{"formula": "YInGa4N6", "sg": "Cm", "case": "+1.2% biaxial strain in the (010) plane", "xc": "GFN1-xTB (tight binding)", "strain energy per atom [meV atom⁻¹]": 1.778, "half-trace of the in-plane stress tensor (compression negative) [GPa]": 1.835}
{"formula": "InGaScAlO6", "sg": "R3", "case": "+1.5% uniaxial strain along [0001]", "xc": "PBE", "cell volume per atom [Å³ per atom]": 11}
{"formula": "Ge3Si", "sg": "#156", "case": "uniaxial strain ∥ [0001]: -1.5%", "xc": "HSE06", "calculated band-gap energy [eV]": 0.5}
{"formula": "HfLu", "sg": "#187", "case": "lattice fixed to that of HfZr", "xc": "PBEsol", "near-Fermi-level density of states (DOS, window half-width ≈ 0.2 eV) [states/eV per atom]": 1.251, "average Fermi velocity [10⁵ m/s]": 2.791}
{"formula": "tin(IV) selenide (SnSe2)", "case": "2D sheet, uniaxial ΔL/L0 = -1.2% along the in-plane direction orthogonal to a shortest lattice vector", "xc": "r2SCAN", "electron affinity [eV]": 5.4}
{"formula": "cubic BaTiO3", "sg": "Pm-3m", "experimental value": "volume = 13.61 Å³/atom (diffraction)", "xc": "PBE", "cell volume per atom [Å³ per atom]": 13}
{"formula": "NaCl-type yttrium monoarsenide", "experimental value": "volume = 24.21 Å³/atom (diffraction)", "xc": "PBE", "cell volume per atom [Å³ per atom]": 25}
{"formula": "B2 AlRu", "experimental value": "shear modulus = 106 GPa (polycrystal, experimental column of Table 8), Young's modulus = 271 GPa (polycrystal, experimental column of Table 8)", "xc": "PET-MAD-S 1.6 (machine-learned potential)", "Hill shear modulus [GPa]": 107.9, "Hill-averaged Young's modulus [GPa]": 274.4, "elastic modulus C11 [GPa]": 316.9, "elastic modulus C12 [GPa]": 141.8, "elastic modulus C44 [GPa]": 124.0}